Calculated properties

ordered In₀.₅Al₀.₅Sn₂P [P6̄m2, No. 187]; DFT (PBE); calculated bandgap: 0.00 eV
InGa2Sb3 [Cm], (010) surface, 6.7 Å film; r2SCAN meta-GGA; calculated bandgap: 0.17 eV
ordered Mg₀.₂Hg₀.₈Te [I4̄m2, No. 119], (100) facet, film thickness 4.6 Å; r2SCAN+rVV10; calculated bandgap: 1.59 eV
K₂MnTe₂ [Ibam, No. 72]; BLYP; calculated bandgap: 0.78 eV
InAlZnO₄ [Cm, No. 8]; DFT-LDA; calculated bandgap: 1.69 eV
Ba₂CaHfZr₂O₉ [Amm2, No. 38]; DFT (PBEsol); calculated bandgap: 3.28 eV
SnSSe [P2/m, No. 10]; DFT-LDA; calculated bandgap: 0.56 eV; vs measured: SnSSe (alloy, P-3m1): band gap = 1.59 eV (nanostructure, diffuse reflectance)
ordered Ga₀.₇₅Al₀.₂₅As [Cm, No. 8], (010) facet, film thickness 8.2 Å; HSE06@PBE; calculated bandgap: 1.71 eV; vs measured: Ga0.75Al0.25As (alloy, F-43m): band gap = 1.81 eV (film, 300 K, direct, reflectivity)
HfSe2, sheet; TPSS; calculated bandgap: 0.69 eV
ordered In₀.₇₅Ga₀.₂₅Se₀.₇₅S₀.₂₅ [Cm, No. 8], isolated sheet, 1-layer slab; DFT-LDA; calculated bandgap: 1.59 eV
InGaAl2As2Sb2 [Fmm2]; DFT (PBE); calculated bandgap: 0.17 eV
rhombohedral Bi₂Se₃ [R3̄m, No. 166]; DFT (PBEsol) (remark: doubtful: the gap is so narrow that the bands may be crossed or inverted); calculated bandgap: 0.09 eV; vs measured: band gap = 0.27 eV (tetradymite, 298 K)